EuCuScS3 (Cmcm): calculated and measured properties

### Band gap
| source | value | notes |
|---|---|---|
| DFT-r2SCAN | 0.14 eV | calculated |
| r²SCAN+rVV10 | 0.12 eV | calculated |
| DFT-HSE06 | 1.40 eV | calculated |
| lab | 1.63 eV | powder, diffuse reflectance |